First-principles data

Crystal, Space group, Case, Functional, Remark, Result, lab value
Y4CaSe7, "Cm, no. 8", -, mBEEF, -, computed lowest direct band-gap energy E_dir 1.791 eV, -
Zn2MgSeTe2, "Imm2, no. 44", with the lattice vectors of CdZn2SeTe2, DD-RSH-CAM, -, computed lowest direct band-gap energy E_dir 2.830 eV, -
ZrBi2CaO6, "R3, no. 146", under an applied pressure of 3 GPa, r2SCAN0, -, computed lowest direct band-gap energy E_dir 5.395 eV, -
ordered cubic perovskite NbInPb2O6, -, -, HISS, -, computed lowest direct band-gap energy E_dir 4.307 eV, -
CdBa2Te2F2, "P-4m2, no. 115", -, PBEsol+D3, -, computed lowest direct band-gap energy E_dir 1.845 eV, -
HgCdSSe, "P3m1, no. 156", -, AK13, -, computed lowest direct band-gap energy E_dir 0.664 eV, -
B1 InN, -, strained +4.5% in shear between [110] and [001], HSE, -, computed lowest direct band-gap energy E_dir 1.699 eV; energy difference ΔE with respect to the unstrained lattice 10.98 meV per atom; τ 6.266 GPa, "unstrained InN (P63mc): band gap 0.7 eV (300 K, direct)"
S, "P3221, no. 154", strained +3.6% in shear between [1-100] and [11-20], PBEsol0, -, computed lowest direct band-gap energy E_dir 4.148 eV, -
SrBa2As2, "P-3m1, no. 164", -, HSE, -, computed lowest direct band-gap energy E_dir 1.200 eV, -
Ga3Al2BP6, P3m1, on the lattice of Ga3Al2BAs6, evGW0@r2SCAN, -, computed lowest direct band-gap energy E_dir 1.383 eV, -
B2ClBr5, "Pm, no. 6", -, AM05, -, computed lowest direct band-gap energy E_dir 3.991 eV, -
Ra2AuInO4, P4/mmm, -, B3PW91, -, computed lowest direct band-gap energy E_dir 3.213 eV, -
Mg2SrPAs, "P3m1, no. 156", with the lattice vectors of CaMg2PAs, HSE, -, computed lowest direct band-gap energy E_dir 2.930 eV, -
ZnCu2SiS2Te2, "C2, no. 5", -, r2SCAN+D4+SOC, -, computed lowest direct band-gap energy E_dir 1.084 eV, -
Hg6STe5, "C222, no. 21", -, r2SCANh, "doubtful: the k-points may have missed a band edge, or a crossing of bands", computed lowest direct band-gap energy E_dir 0.162 eV, -
α-SnSe, "Pnma, no. 62", uniaxially strained by +0.8% along [100], HSE, -, computed lowest direct band-gap energy E_dir 1.347 eV, "unstrained SnSe (orthorhombic (GeS-type, Pnma)): smallest direct gap 1.07 eV (single crystal, 20 K, photoreflectance)"
CdMgSSe, "Pmm2, no. 25", -, HSE, -, computed lowest direct band-gap energy E_dir 2.635 eV, -
PbS2, "Pnnm, no. 58", -, r²SCAN, -, computed lowest direct band-gap energy E_dir 1.217 eV, -
LaHCl2, R3m, -, PBEsol+D3, -, computed lowest direct band-gap energy E_dir 4.187 eV, -
Zn5SSe3Te, "R3m, no. 160", -, GGA-PBEsol, -, computed lowest direct band-gap energy E_dir 0.328 eV, -
NaK2H2F, "Cm, no. 8", biaxially strained by +2.4% in the (001) plane, HSE, -, computed lowest direct band-gap energy E_dir 4.458 eV, -
NbTe2Br2, "P-1, no. 2", biaxially strained by +3% in the (001) plane, HSE06+D3(BJ), -, computed lowest direct band-gap energy E_dir 1.168 eV, -
SnZrO4, "Cmmm, no. 65", -, HSE, -, computed lowest direct band-gap energy E_dir 3.959 eV, -
Al3As2Sb, "Imm2, no. 44", biaxially strained by +1.5% in the (010) plane, HSE, -, computed lowest direct band-gap energy E_dir 1.816 eV, -
ZrSnI6, "R-3, no. 148", -, WC, -, computed lowest direct band-gap energy E_dir 1.334 eV, -
Rb5KSOTe, P4mm, -, r²SCAN, -, computed lowest direct band-gap energy E_dir 1.023 eV, -
PdNa2H6, "Fm-3m, no. 225", -, DD-r2SCANH, -, computed lowest direct band-gap energy E_dir 5.974 eV, -
rhombohedral TiBaO3, "R3m, no. 160", -, GLLB-SC, -, computed lowest direct band-gap energy E_dir 4.580 eV, "TiBaO3 (tetragonal, P4mm): smallest direct gap 3.05 eV (single crystal, 298 K, from k^2 extrapolation, optical absorption edge)"
SnSi3, R3m, -, evGW@r2SCAN, -, computed lowest direct band-gap energy E_dir 1.076 eV, -
CuYOSe, "P4/nmm, no. 129", -, LDA+U, -, computed lowest direct band-gap energy E_dir 1.791 eV, "optical gap 2.58 eV (tetragonal, powder, direct, diffuse reflection)"
half-Heusler SnPtTi, -, -, M11, -, computed lowest direct band-gap energy E_dir 6.879 eV, -
LiSr2NTe, P4/mmm, -, HSE, -, computed lowest direct band-gap energy E_dir 0.973 eV, -